Simulation summary

crystal & space group & case & method & remark & result & experimental value \\
\hline
Hf$_{2}$S & P$\bar{3}$m1 & - & DFT (PBEsol) & - & volume 19 Å³ per atom & - \\
CuAl2-type AgIn$_{2}$ & - & -1.5% equibiaxial strain in (110) & DFT (PBEsol) & - & density of states within about 0.2 eV of the Fermi level 0.389 states/eV per atom; energy relative to the unstrained cell 1.126 meV/atom; mean in-plane stress, positive in tension -0.790 GPa & - \\
C$_{3}$GeSi$_{6}$ & R3m & - & r2SCAN meta-GGA & without LO-TO splitting & highest zone-center phonon 773 cm⁻¹ & - \\
Ge4SSeTe2 & R-3m & - & DFT (PBEsol) & - & lowest optical phonon at the zone centre (negative if imaginary) -94.80 cm⁻¹ & - \\
GeO$_{4}$Zr & Cmmm & - & vdW-DF-cx & - & volume 11 Å³ per atom & GeO4Zr (I41/a): volume 10.41 Å³/atom (diffraction) \\
CoGeHfMn & F$\bar{4}$3m & - & PET-OMat-S (machine-learned potential) & - & shear modulus (Hill average) 93.34 GPa; Young's modulus (Hill average) 242.1 GPa; elastic constant C11 348.4 GPa; elastic constant C12 123.9 GPa; elastic constant C44 82.50 GPa; Poisson's ratio (Hill average) 0.297 & - \\
Ba4PI4Br & C2/m & +1.6% biaxial strain in the (100) plane & DFT (PBEsol) & - & energy relative to the unstrained cell 2.734 meV/atom; mean in-plane stress, positive in tension 0.585 GPa & - \\
BGa$_{2}$InP$_{4}$ & R3m & - & r2SCAN+rVV10 & doubtful: it includes the strain energy of another functional's geometry & formation energy -0.2 eV per atom & - \\
CdMgSTe & Pm & - & evGW0@r2SCAN & - & calculated band gap 2.4 eV & - \\
Ge$_{3}$Sn & R$\bar{3}$m & - & mTASK & - & density of states within about 0.2 eV of the Fermi level 0.021 states/eV per atom & - \\
Al$_{5}$BiP$_{3}$Sb & R3m & [1$\bar{1}$00], [0001] shear strain component = +3.6% & HSE06 hybrid DFT & doubtful & calculated band gap 0.2 eV & - \\
K$_{2}$PtS$_{2}$ & Cmc2$_{1}$ & at p = 4 GPa & DFT (PBEsol) & - & calculated band gap 1.3 eV & - \\
AlAs$_{2}$Ga$_{2}$N & P3m1 & in the In$_{2}$AlNAs$_{2}$ lattice & PET-OMAD-S (machine-learned potential) & - & lowest optical phonon at the zone centre (negative if imaginary) 49.94 cm⁻¹ & - \\
Mg$_{2}$S$_{3}$SeSn$_{2}$ & Pmm2 & - & AM05 & - & calculated band gap 0.3 eV & - \\
Mo$_{3}$W$_{5}$ & Im$\bar{3}$m & in the Ta$_{5}$Mo$_{3}$ lattice & r2SCAN meta-GGA & - & density of states within about 0.2 eV of the Fermi level 0.459 states/eV per atom & - \\
NiRuY$_{2}$ & P4/mmm & - & r2SCAN meta-GGA & doubtful & mean Fermi velocity 4.530 10⁵ m/s & - \\
HfMgO$_{5}$Si & Cc & at p = 8 GPa & SOGGA & - & calculated smallest direct gap 4.504 eV & - \\
PtS$_{6}$SnTi & P3m1 & in the TiSnPtSe$_{6}$ lattice & r2SCAN+D3(BJ) & without LO-TO splitting & highest zone-center phonon 347 cm⁻¹ & - \\
LaSiZn & P$\bar{6}$m2 & +2% equibiaxial strain in (0001) & r2SCAN meta-GGA & - & lowest optical phonon at the zone centre (negative if imaginary) 107.9 cm⁻¹ & - \\
Cu$_{2}$GeS$_{3}$ & P31m & - & PET-MAD-S 1.6 (machine-learned potential) & without LO-TO splitting & highest zone-center phonon 373 cm⁻¹ & - \\
Fe$_{3}$Ge$_{2}$Pb & P$\bar{6}$m2 & in the Fe$_{3}$Sn$_{2}$Pb lattice & DFT (PBEsol) & without LO-TO splitting & highest zone-center phonon 226 cm⁻¹ & - \\
CrN$_{3}$WZr & P3m1 & - & r2SCAN+rVV10 & - & volume 10 Å³ per atom & - \\
BGa$_{2}$P$_{3}$ & Cmc2$_{1}$ & +1.5% axial strain along [010] at fixed cross-section & rev-vdW-DF2 & - & calculated band gap 1.0 eV & - \\
AgCd$_{3}$Ta$_{6}$ & Amm2 & - & DFT (PBEsol) & - & bulk modulus 140 GPa & - \\
AlGaInPTe$_{3}$ & Cm & - & r2SCAN meta-GGA & - & volume 30 Å³ per atom & - \\
Mg$_{2}$Se$_{5}$TeZn$_{4}$ & P3 & - & HSE06 hybrid DFT & - & hole mass (harmonic mean over directions) 0.389 m_e; shear modulus (Hill average) 22.55 GPa; Young's modulus (Hill average) 59.43 GPa; elastic constant C11 87.26 GPa; elastic constant C12 42.47 GPa; elastic constant C13 33.55 GPa & - \\
GeInTe$_{3}$ & P$\bar{3}$1m & - & rVV10 & doubtful: the gap is so narrow that the bands may be inverted & hole mass (harmonic mean over directions) 0.426 m_e & - \\
SSb$_{2}$SeTe & Cc & - & vdW-DF3-opt1 & - & volume 29 Å³ per atom & - \\
HgPbS2 & P-4m2 & at 2 GPa & DFT (PBEsol) & - & volume 29 Å³ per atom & - \\
La$_{3}$SnZn$_{2}$ & P4/mmm & - & SevenNet-l3i5 (machine-learned potential) & - & formation energy -0.5 eV per atom & - \\
CdIn4Sb4S & R3m & - & PET-OMAD-S (machine-learned potential) & without LO-TO splitting & highest zone-center phonon 286 cm⁻¹ & - \\
IrMgTlZr & F$\bar{4}$3m & - & HSE06 hybrid DFT & - & calculated band gap 1.0 eV & - \\